First-principles data

With RPBE, we obtain for Sb2AlAs3 (P3m1) (remark: doubtful: it relaxed to a cell whose proportions differ from the given one's by over 8%) a conduction-band effective mass of 0.16 mₑ. With DFT-PBE, we obtain for Ta₂LiKO₆ (#155) a conduction-band effective mass of 0.48 mₑ. With DFT-r2SCAN, we obtain for PtZrS₂Se₂ (#10) (remark: doubtful) a conduction-band effective mass of 0.46 mₑ. Calculations on InCu₂LuO₄ (#164) with DFT-PBE yield a conduction-band effective mass of 0.47 mₑ. Calculations on Sc3In2N5 (R-3m) with DFT-PBEsol yield a conduction-band effective mass of 0.59 mₑ. With DFT-PBEsol, we obtain for TiSrO₃ (#99) a conduction-band effective mass of 0.55 mₑ. Experiment gives TiSrO3 (Pm-3m) an electron mass of 1.5 mₑ (a cyclotron mass, at a low temperature, by quantum oscillations, on electron-doped single crystals). With LAK, we obtain for pyrochlore Y2Ge2O7 (Fd-3m) (+2.4% uniaxial strain along [111], other dimensions held) a conduction-band effective mass of 0.34 mₑ. Calculations on AlIn₃Cu₄O₈ (#10) (+0.5% strain applied along the [001] axis) with DFT-r2SCAN yield a conduction-band effective mass of 0.51 mₑ. With DFT-PBE, we obtain for wurtzite-derived ZnSiN₂ a conduction-band effective mass of 0.37 mₑ. With PBE+D3(BJ), we obtain for β-Si3N4 (P63/m) a conduction-band effective mass of 0.50 mₑ. In experiments on Si3N4 (amorphous), the electron mass is 0.5 m_e (film, approximate value). Calculations on ZrPbSc₂O₆ (#31) (+1.5% strain applied along the [100] axis) with DFT-PBE (remark: doubtful) yield a conduction-band effective mass of 5.49 mₑ. With DFT-r2SCAN, we obtain for NbTaLiRbO₆ (#146) (fixed KLiTaNbO₆ cell) a conduction-band effective mass of 1.51 mₑ. With DFT-PBE, we obtain for Ga5AlAs6 (Cm) (-0.5% biaxial strain in the (001) plane) a conduction-band effective mass of 0.03 mₑ. With DFT-PBE, we obtain for Al₂AsSb (#160) a conduction-band effective mass of 0.09 mₑ. Calculations on GeSc₂Sb₂Te₇ (#156) with DFT (LDA) (remark: doubtful: the gap is so narrow that the bands may be inverted) yield a conduction-band effective mass of 2.39 mₑ. Calculations on Ag₂CO₃ (#12) with DFT-PBE yield a conduction-band effective mass of 0.55 mₑ. With RPBE, we obtain for AlScO₃ (#161) a conduction-band effective mass of 3.31 mₑ. Calculations on AlGaInAs₃ (#1) with PBE+D3(BJ) yield a conduction-band effective mass of 0.05 mₑ. Calculations on SnTiPbSrO₆ (#47) (P = 2.5 GPa) with GLLB-SC yield a conduction-band effective mass of 0.45 mₑ. Calculations on Ti₃GeO₈ (#8) ((100) in-plane biaxial strain of +3%, no out-of-plane cell relaxation) with revPBE yield a conduction-band effective mass of 0.91 mₑ. Calculations on Ge2BiTaO6 (Amm2) with DFT-PBEsol yield a conduction-band effective mass of 1.10 mₑ. With WC, we obtain for YScInN3 (I4mm) (+1% biaxial strain in the (100) plane) (remark: doubtful) a conduction-band effective mass of 0.28 mₑ. With DFT-r2SCAN, we obtain for InTe (#187) ((0001) plane strained biaxially by +1.5%) a conduction-band effective mass of 0.06 mₑ. Experiment gives unstrained InTe (tetragonal, I4/mcm) an electron mass of 0.09 m_e. Calculations on Nb₂LaCsO₇ (#123) (+1% strain applied along the [100] axis) with DFT-PBE yield a conduction-band effective mass of 0.52 mₑ. Calculations on TaLi₃O₄ (#31) with DFT-PBE yield a conduction-band effective mass of 0.67 mₑ. With GLLB-SC, we obtain for Sn4S2SeTe (Pm) (+0.5% biaxial strain in the (100) plane) a conduction-band effective mass of 0.24 mₑ. Calculations on LiAlH4 (I41/a) with LAK yield a conduction-band effective mass of 0.57 mₑ. With r²SCAN+D3(BJ), we obtain for Al4P3As (R3m) a conduction-band effective mass of 0.32 mₑ. Calculations on Al₄YBN₆ (#156) (P = 6 GPa) with DFT-r2SCAN yield a conduction-band effective mass of 2.02 mₑ. Calculations on Ag₅Cl₃Br₂ (#71) with DFT-PBEsol yield a conduction-band effective mass of 0.22 mₑ. Calculations on Al2TaNbO8 (P2) with DFT-PBEsol yield a conduction-band effective mass of 1.60 mₑ. With DFT-PBEsol, we obtain for Sr2CaF6 (Immm) (at 5 GPa) a conduction-band effective mass of 0.52 mₑ.